Compound  Space group  Theory  Volume [Å³/atom]  observed
cubic indium monosulfide  Pm-3m  DFT (PBEsol)  19.8  InS (Pnnm): volume 23.29 Å³/atom (diffraction)
monoclinic Sc5SiSeS3  Cm  DFT (r2SCAN)  18.8  -